Calculated properties

Task: estimate the PET-OMAD-S (machine-learned potential) result for vacancy-ordered double perovskite Cl$_{6}$Cs$_{2}$Ti (+0.8% biaxial strain in the (001) plane).
Answer: atomic volume 29.6 Å³ per atom
When unstrained Cl6Cs2Ti (Fm-3m) is measured, the volume is 29.64 Å³/atom (diffraction).